r²SCAN run on Mo3 S2 Se6 Ti1 in P3m1, neutral S vacancy (site 1 of 2), 48-atom cell finished: density of states within about 0.4 eV of the Fermi level = 0.173 states/eV per atom
mBEEF run on Ag7Al3 in Pm, Cd substituting for Ag (site 3 of 7), 1 in 28 finished: density of states within about 0.4 eV of the Fermi level = 0.238 states/eV per atom
PBEsol run on Ag1 Al3 Cu2 Y3 in P-6 finished: density of states within about 0.4 eV of the Fermi level = 0.576 states/eV per atom, energy of mixing from YAgAl and YCuAl in the P-62m structure = -3.763 meV/atom
vdW-DF3-opt1 run on Co1 Ga1 Ge1 Ru1 in F-43m finished: density of states within about 0.4 eV of the Fermi level = 0.475 states/eV per atom
PBEsol run on Co3 Si2 in P-3m1, Sb substituting for Si, 1 in 12 finished: density of states within about 0.4 eV of the Fermi level = 0.495 states/eV per atom
r²SCAN run on Mo3 S8 Zr1 in P-6m2, Bi substituting for Mo (site 2 of 2), 1 in 9 finished: density of states within about 0.4 eV of the Fermi level = 0.222 states/eV per atom
MS-B86bl run on Nb1 Se6 Te2 W3 in P3m1, neutral W-on-Te antisite (site 2 of 2), 36-atom cell finished: density of states within about 0.4 eV of the Fermi level = 0.308 states/eV per atom
PBEsol run on Ce1 H1 Ru1 Si1 in P4/nmm, neutral Si vacancy, 32-atom cell finished: density of states within about 0.4 eV of the Fermi level = 1.992 states/eV per atom, spin polarisation near the Fermi level = 14.45 %, net spin moment of the cell = 1.598 μB, largest spin moment on one atom = 0.296 μB
HSE06 run on Au1 Ir2 Zn3 in P4/mmm, In substituting for Zn (next to 4 Au, 4 Ir and 6 Zn), 1 in 12 finished: density of states within about 0.4 eV of the Fermi level = 0.185 states/eV per atom
HSE06 run on BaAu2Ga2 in I4/mmm, neutral Ga vacancy, 25-atom cell finished: density of states within about 0.4 eV of the Fermi level = 0.458 states/eV per atom
vdW-DF2 run on Al5 Co6 Nb1 in Cmmm finished: density of states within about 0.4 eV of the Fermi level = 0.521 states/eV per atom, spin polarisation near the Fermi level = 31.70 %, largest spin moment on one atom = 0.440 μB
LDA (VWN) run on Mn1 Ru2 Sb1 in Fm-3m finished: density of states within about 0.4 eV of the Fermi level = 0.589 states/eV per atom, spin polarisation near the Fermi level = 87.12 %, largest spin moment on one atom = 3.432 μB; vs expt.: ordered moment = 4.4 μB (for Mn, neutron diffraction)
r2SCAN+rVV10 run on HfFePtAl in F-43m finished: density of states within about 0.4 eV of the Fermi level = 0.507 states/eV per atom, spin polarisation near the Fermi level = 15.69 %, largest spin moment on one atom = 1.364 μB
vdW-DF2 run on Ca2 Ge1 Nb2 Sn1 in Cmcm finished: density of states within about 0.4 eV of the Fermi level = 0.639 states/eV per atom
r²SCAN run on MgNb2Ir3 in P4/mmm, neutral Ir-on-Mg antisite, 24-atom cell finished: density of states within about 0.4 eV of the Fermi level = 0.877 states/eV per atom
r2SCAN+SOC run on Au1 Ru1 Zn2 in P4/mmm, neutral Au-on-Ru antisite, 32-atom cell finished: density of states within about 0.4 eV of the Fermi level = 0.327 states/eV per atom
r²SCAN run on MgY2Rh in P4/mmm, neutral Rh vacancy, 32-atom cell finished: density of states within about 0.4 eV of the Fermi level = 0.702 states/eV per atom
HSE06 run on C6 Cr1 Ta5 in P-1, neutral interstitial C, 36-atom cell finished: density of states within about 0.4 eV of the Fermi level = 0.218 states/eV per atom, spin polarisation near the Fermi level = -2.26 %, net spin moment of the cell = 7.335 μB, largest spin moment on one atom = 2.588 μB
PBEsol run on Nb1 O8 Ti2 V1 in Immm finished: density of states within about 0.4 eV of the Fermi level = 0.363 states/eV per atom, spin polarisation near the Fermi level = 71.36 %, largest spin moment on one atom = 1.284 μB
HSE06 run on C2 S1 Si1 Ti4 in P-6m2, P substituting for C, 1 in 8 finished: density of states within about 0.4 eV of the Fermi level = 0.295 states/eV per atom
HSE06 run on Al1 Fe6 Ge1 in P-6m2, neutral Al-on-Fe antisite (site 2 of 2), 24-atom cell finished: density of states within about 0.4 eV of the Fermi level = 0.331 states/eV per atom, spin polarisation near the Fermi level = -25.96 %, net spin moment of the cell = 46.49 μB, largest spin moment on one atom = 2.976 μB
r²SCAN run on Ta3NbC4 in Pm-3m finished: density of states within about 0.4 eV of the Fermi level = 0.319 states/eV per atom, energy of mixing from NbC and TaC in the Fm-3m structure = 1.450 meV/atom
HSE06 run on cubic Laves phase TaCr2, Na substituting for Cr, 1 in 16 finished: density of states within about 0.4 eV of the Fermi level = 0.454 states/eV per atom
r²SCAN run on Co2Al5 in P63/mmc, Fe substituting for Al (next to 6 Al and 6 Co), 1 in 20 finished: density of states within about 0.4 eV of the Fermi level = 0.315 states/eV per atom, spin polarisation near the Fermi level = -9.26 %, net spin moment of the cell = 4.272 μB, largest spin moment on one atom = 2.816 μB
rVV10 run on Ta1 Te8 V3 in P-6m2 finished: density of states within about 0.4 eV of the Fermi level = 0.662 states/eV per atom, spin polarisation near the Fermi level = -5.77 %, largest spin moment on one atom = 1.043 μB
r²SCAN run on In2S in R-3m, neutral In vacancy (3-fold site), 24-atom cell finished: density of states within about 0.4 eV of the Fermi level = 0.300 states/eV per atom
HSE06 run on BaPt4Pd8 in C2/m, neutral Pd-on-Pt antisite, 26-atom cell finished: density of states within about 0.4 eV of the Fermi level = 0.802 states/eV per atom
r²SCAN run on Al1 Cu1 Ir1 Ti1 in F-43m, neutral Ti-on-Al antisite, 32-atom cell finished: density of states within about 0.4 eV of the Fermi level = 0.599 states/eV per atom
PBEsol run on C4 Hf1 Nb5 in P-1, neutral C vacancy (next to 1 Hf and 5 Nb), 30-atom cell (remark: doubtful: it relaxed to a cell whose proportions differ from the given one's by over 8%) finished: density of states within about 0.4 eV of the Fermi level = 0.541 states/eV per atom
PBEsol run on Sr3PtSn3 in P-1, neutral N interstitial, 28-atom cell finished: density of states within about 0.4 eV of the Fermi level = 0.443 states/eV per atom
AM05 run on AlB2-type molybdenum diboride, neutral B vacancy, 24-atom cell (remark: doubtful: the average over energy may be far from the value at the Fermi level itself, and can even change the other way) finished: density of states within about 0.4 eV of the Fermi level = 0.457 states/eV per atom
HSE06 run on Al3 Nb2 Rh1 in P63/mmc, neutral Nb-on-Rh antisite, 36-atom cell finished: density of states within about 0.4 eV of the Fermi level = 0.465 states/eV per atom